We ran CHGNet 0.3.0 (machine-learned potential) on AlGaAs2 (space group Cm) (+1.5% uniaxial strain along [100]) and found that its energy relative to the unstrained structure is 0.510 meV per atom and its applied uniaxial stress (σ > 0 for tension) is 0.448 GPa.
We ran PBE+D3(BJ) on H4ScNF4 (space group I4/mcm) (at 2 GPa) and found that its mean atomic volume is 9.8 Å3/atom. Experiment gives H4ScNF4 (Pnma) at ambient pressure a volume of 10.73 Å³/atom (93 K, diffraction).
When Ni3CoSi8 (space group Cmmm) (+0.8% uniaxial strain along [010]) is calculated with r2SCAN, the mean atomic volume is 12.8 Å3/atom.
We ran LAK on TiCo (space group Pm-3m) and found that its mean atomic volume is 14.2 Å3/atom.
We ran PBE on Ge3SiO8 (space group C2/m) and found that its calculated energy gap is 2.27 eV.
We ran PBE on Be5ZnO6 (space group Cm) (+2% biaxial strain in the (001) plane) and found that its energy relative to the unstrained structure is 7.408 meV per atom and its average in-plane stress (tensile positive) is 7.610 GPa.
When GaInSe2 (space group R3m) (+3% uniaxial strain along [1-100]) is calculated with PBE0@PBE (remark: doubtful: a single step from semilocal orbitals may not be sound here), the calculated energy gap is 1.20 eV.
When In2PAs (space group C2) is calculated with PBEsol (remark: doubtful: it includes the strain energy of another functional's geometry), the E_f is -0.19 eV per atom.
When AlSc4N5 (space group C2/m) is calculated with PET-OMAD-S (machine-learned potential), the mean atomic volume is 10.6 Å3/atom.
We ran SevenNet-l3i5 (machine-learned potential) on MnNa4N2S (space group P4/mmm) (at 6 GPa) and found that its mean atomic volume is 14.1 Å3/atom.
We ran r2SCAN on TiNb2HfC4 (space group C2/m) (-1% biaxial strain in the (100) plane) and found that its d_max from Ti to its first coordination shell is 2.215 angstrom and its out-of-plane strain ε⊥ for the (100) orientation is 0.602 %.
When sodium lanthanum titanate (space group P4/mmm) is calculated with PBEsol0, the calculated energy gap is 4.08 eV.
When a 2D sheet of GeSnI4 is calculated with PBEsol, the calculated energy gap is 1.79 eV.
When Cr2Ti2HfN5 (space group R3m) is calculated with LDA (remark: doubtful: it includes the strain energy of another functional's geometry), the E_f is -1.54 eV per atom.
When GeSi4 (space group Imma) is calculated with PBE, the mean atomic volume is 21.0 Å3/atom.
When WTiHf2Si8 (space group C222) (+3.38% shear strain between [001] and [100]) is calculated with PBEsol, the density of states within about 0.4 eV of the Fermi energy is 0.305 states/eV per atom.
When Si5C3Ge2 (space group Cm) (+3.6% uniaxial strain along [001], other dimensions held) is calculated with GFN1-xTB (tight binding) (remark: doubtful: this method may have relaxed the cell to another structure than the given one), the density of states within about 0.2 eV of the Fermi energy is 0.260 states/eV per atom, the energy relative to the unstrained structure is 10.65 meV per atom and the applied uniaxial stress (σ > 0 for tension) is 6.088 GPa.
We ran revPBE on rutile tin dioxide (+1.5% uniaxial strain along [001]) and found that its mean atomic volume is 13.3 Å3/atom. Experiment gives unstrained SnO2 (P42/mnm) a volume of 11.92 Å³/atom (diffraction).
We ran AM05 on Al2Mo3Ti3C4 (space group P-3m1) (at 8 GPa) (remark: doubtful: the average over energy may be far from the value at the Fermi level itself, and can even change the other way) and found that its density of states within about 0.4 eV of the Fermi energy is 0.434 states/eV per atom.
When SmZnSi (space group P4/nmm) (-4.5% uniaxial strain along [100], other dimensions held) is calculated with PBE, the nearest-neighbor distance averaged over all atoms is 2.706 angstrom, the shortest center-to-vertex distance in the Si coordination polyhedron is 2.540 angstrom and the d_max from Si to its first coordination shell is 2.618 angstrom.
When FeRuBi2O6 (space group R3) (-1% biaxial strain in the (11-20) plane) is calculated with PBEsol, the length of lattice vector c is 13.16 angstrom, the density is 9.280 g/cc, the nearest-neighbor distance averaged over all atoms is 2.063 angstrom, the shortest center-to-vertex distance in the Bi coordination polyhedron is 2.341 angstrom, the d_max from Bi to its first coordination shell is 2.446 angstrom and the out-of-plane strain ε⊥ for the (11-20) orientation is 1.159 %.
When cubic silver oxide (space group Pn-3m) is calculated with PBE, the E_f is -0.09 eV per atom. Measurements on Ag2O (Pn-3m) find a formation enthalpy of -31.1 kJ/mol (298.15 K).
When GaInPAs (space group R3m) (-0.75% uniaxial strain along [0001]) is calculated with r2SCAN, the lowest ω_opt(Γ) (< 0 if imaginary) is 61.28 1/cm.
When beta-Ga2O3 (space group C2/m) is calculated with HSE06@PBE, the calculated min. direct gap is 3.660 eV. Experiment gives it a smallest direct gap of 4.9 eV (β, ARPES).
We ran r2SCAN on CdZnGeSiO6 (space group R3) (+3% uniaxial strain along [0001]) and found that its a-axis length is 4.937 angstrom, its length of lattice vector c is 14.85 angstrom, its density is 5.951 g/cc, its nearest-neighbor distance averaged over all atoms is 1.863 angstrom, its shortest center-to-vertex distance in the Ge coordination polyhedron is 1.850 angstrom and its d_max from Ge to its first coordination shell is 1.962 angstrom.
We ran LDA on CsGeI2Br (space group Fmmm) (remark: doubtful: it includes the strain energy of another functional's geometry) and found that its E_f is -1.15 eV per atom.
We ran PBEsol on VZr6HfN8 (space group P2/m) and found that its mean atomic volume is 11.4 Å3/atom.
When calcite-type VBO3 (space group R-3c) is calculated with PBEsol, the density is 4.156 g/cc, the nearest-neighbor distance averaged over all atoms is 1.508 angstrom, the a-axis length is 4.596 angstrom, the length of lattice vector c is 14.38 angstrom and the average V-site bond length (6 nearest neighbors) is 2.008 angstrom. When it is measured, a = 4.573, c = 14.32 Å (diffraction).
When Mg2Bi (space group P6/mmm) is calculated with RPBE+SOC (remark: doubtful), the density of states within about 0.2 eV of the Fermi energy is 0.609 states/eV per atom.
When cubic perovskite cadmium titanate (space group Pm-3m) is calculated with r2SCAN, the mean atomic volume is 11.4 Å3/atom. Experimentally, CdTiO3 (Pm-3m) has a volume of 10.55 Å³/atom (diffraction).
When Zr11MgSi8 (space group P4/m) (on the lattice of MgTi11Si8) is calculated with PBE, the density of states within about 0.4 eV of the Fermi energy is 0.510 states/eV per atom.
When Al2GaP3 (space group I-4m2) (-1% biaxial strain in the (100) plane) is calculated with PBEsol, the hole effective mass (harmonic mean over directions) is 0.320 m_0, the energy relative to the unstrained structure is 2.362 meV per atom and the average in-plane stress (tensile positive) is -1.807 GPa.